Calculated properties

When cubic LiPdGa₂ in Fm3̄m (at 10 GPa) is calculated with DFT (PBEsol), the DOS within ~0.2 eV of EF is 0.206 states/eV per atom and the average Fermi velocity is 11.09 10⁵ m/s.
When orthorhombic TiWSi₄ in Amm2 is calculated with DFT (PBEsol) (remark: doubtful: it includes the strain energy of another functional's geometry), the formation energy is -0.31 eV atom⁻¹.
Measurements on LiBr (Fm-3m) find a volume of 20.81 Å³/atom (diffraction). We ran SCAN on rock salt LiBr in Fm3̄m and found that its volume per atom is 20.2 A^3/atom.
We ran DFT (PBEsol) on trigonal Hg₃SeTe₂ in P3m1 and found that its min. optical phonon freq. at Γ (imag. as negative) is 17.70 cm^-1.